Simulation summary

In the lab, GeS (Pnma) shows an electron affinity of 4.11 eV (photoemission ionisation energy minus band gap). A sheet of orthorhombic GeS [Pnma] (1 layer) was studied in HSE06@PBE, where its electron affinity equals 3.0 eV.

Within hybrid DFT (HSE06), a (11-20)-oriented surface of sodium lithium phosphide (NaLi5P2) [#156] (d_slab = 8.6 Å) is found to have an electron affinity of 2.2 eV.

In the lab, Si3N4 (amorphous) shows an electron affinity of 2 eV. Within DFT-PBEsol, a (0001)-oriented beta-Si3N4 surface [#176] (d_slab = 7.3 Å) is found to have an electron affinity of 3.9 eV.

Within DFT-PBEsol, the (100) surface of Sc2AlN3 [Cmc21] (10.6 Å film) is found to have an electron affinity of 1.8 eV.

Experiment gives SiO2 (amorphous) an electron affinity of 0.9 eV (298 K). The (0001) surface of α-quartz SiO2 [P3221] (12.7 Å film) was studied in DFT-PBEsol, where its electron affinity equals 4.6 eV.

As measured, SnS2 (P-3m1) has an electron affinity of 4.2 eV. Within PBEsol+D3(BJ), a sheet of 4H-SnS2 [#186] (1 monolayer) is found to have an electron affinity of 5.3 eV.

a (11-20)-oriented high-pressure rhombohedral KO3Cl surface (d_slab = 11.4 Å) was studied in DFT (r2SCAN), where its electron affinity equals 0.9 eV.

As measured, ZrO2 (phase not stated) has an electron affinity of 2.5 eV. Within HSE06@PBE, a (110)-oriented anatase-type ZrO2 surface [#141] (d_slab = 4.2 Å) is found to have an electron affinity of 1.8 eV.